| Formula | Symmetry | System | Functional | Remark | Result | measured |
|---|---|---|---|---|---|---|
| NbAs2 | C2/m | - | GGA-PBE | - | atomic volume 18 A^3/atom | volume 18.01 Å³/atom (295 K, diffraction) |
| Ca₂Ge₂ICl₅ | #164 | - | r2SCAN+rVV10 | - | formation energy per atom -1.8 eV/atom | - |
| Na₃CuC₄ | #155 | - | r²SCAN | - | electronic contribution to the dielectric constant from r2SCAN 3.26 | - |
| CsZnGaAs2 | I-4m2 | - | r2SCAN+rVV10 | - | atomic volume 26 A^3/atom | - |
| K2Ba2OTe2 | I4/mmm | - | HSE | - | formation energy per atom -1.7 eV/atom | - |
| Li₆NBr₃ | #225 | - | r2SCAN+rVV10 | - | calculated bandgap 2.8 eV | - |
| V₂Si₂O₉ | #164 | - | GGA-PBE | - | atomic volume 18 A^3/atom | - |
| KMgAlF6 | Imma | - | GGA-PBE | - | magnetization M 0.0 μ_B/atom | - |
| BaV₃S₆ | #2 | - | r²SCAN | - | formation energy per atom -1.4 eV/atom | - |
| BiCdO₂I | #63 | - | HSE | - | calculated minimum direct energy gap 2.74 eV | BiCdO2I (alloy, I4/mmm): band gap 2.52 eV (nanostructure, optical absorption edge) |
| Nd₃Pt₄Al₄ | #71 | - | GGA-PBE | 4f moments left out | magnetization M 0.0 μ_B/atom | - |
| KAsF6 | R-3 | - | HSE | - | atomic volume 19 A^3/atom | KAsF6 (R-3m): volume 14.11 Å³/atom (diffraction) |
| Eu₂CuBe₃Ge₄ | #115 | - | GGA-PBE | - | maximum on-site magnetic moment 6.69 μB; magnetisation μ_0M 0.95 T; abs(P(E_F)) 52 %; energy change from FM to the most stable non-FM ordering 9 meV per magnetic atom | - |
| TaCr₂ | #194 | - | r²SCAN | - | volumetric mass density 11.53 g/cc; signed distance to the hull of all other phases (positive above) 69 meV atom⁻¹; atomisation energy per atom 4.91 eV/atom; total density of states (TDOS) at E_F 0.76 per eV per atom | density 11.2 g/cm³ (C14) |
| Cs₂CrSnCl₆ | #139 | - | r2SCAN+U+rVV10 | - | atomic volume 29 A^3/atom | - |
| Ca₂N | #166 | - | rev-vdW-DF2 | - | magnetization M 0.0 μ_B/atom | - |
| Ba₄Ac₂GeTe₅ | #164 | - | HSE | - | calculated bandgap 0.7 eV | - |
| LaNd₂Ta₃O₁₂ | #4 | - | r2SCAN+rVV10 | - | volumetric mass density 8.04 g/cc; signed distance to the hull of all other phases (positive above) 18 meV atom⁻¹ | - |
| MnI₂·2H₂O | #44 | - | r2SCAN+rVV10 | - | volumetric mass density 3.66 g/cc; signed distance to the hull of all other phases (positive above) 14 meV atom⁻¹; atomisation energy per atom 3.35 eV/atom | - |
| NiFeAlO4 | Imma | - | GGA-PBE | - | volumetric mass density 4.90 g/cc; signed distance to the hull of all other phases (positive above) 14 meV atom⁻¹; atomisation energy per atom 5.40 eV/atom | NiFeAlO4 (spinel, Fd-3m): density 5 g/cm³ (X-ray) |
| B2 CoBe | - | no spin | r²SCAN | - | formation energy per atom -0.2 eV/atom | - |
| TiMnFe₂Sb₂ | #25 | - | GGA-PBE | - | formation energy per atom 0.2 eV/atom | - |
| LiMnF₃ | #70 | - | r²SCAN | - | calculated bandgap 3.5 eV | - |
| AcSn₂Br₇ | #31 | - | HSE | - | calculated bandgap 3.2 eV | - |
| NiFe2WN4 | I-42m | - | r²SCAN | - | magnetization M 0.0 μ_B/atom | - |
| Zn₂VN₃ | #36 | - | G0W0 from r2SCAN | - | G0W0-corrected r2SCAN minimum direct band gap 2.56 eV; offset of the smallest direct gap above the band gap in G0W0 starting from r2SCAN 0.20 eV | Zn2VN3 (alloy, P63mc): band gap 2.15 eV (film, optical transmittance edge) |
| Sn₃(PO₄)Br₃ | #146 | - | r2SCAN+rVV10 | - | formation energy per atom -1.5 eV/atom | - |
| Ba₃MgO₄ | #36 | - | r²SCAN | - | formation energy per atom -2.7 eV/atom | - |
| hexagonal BaZrSe3 | P63/mmc | - | r2SCAN+rVV10 | - | volumetric mass density 5.46 g/cc; signed distance to the hull of all other phases (positive above) 76 meV atom⁻¹; atomisation energy per atom 5.15 eV/atom; total density of states (TDOS) at E_F 0.04 per eV per atom | - |
| K₂PdRhF₆ | #87 | - | r²SCAN | the magnetic order is undecided | maximum on-site magnetic moment 0.76 μB; magnetisation μ_0M 0.08 T; energy change from FM to the most stable non-FM ordering 0.0 meV per magnetic atom | - |
| (S₂OF₂)(CF₄) | #1 | - | r2SCAN+D3 | - | atomic volume 16 A^3/atom | - |
| La₃AlO₆ | #36 | - | r²SCAN | - | minimum vertical gap E_g,dir of the model's initial r²SCAN bands 4.74 eV | - |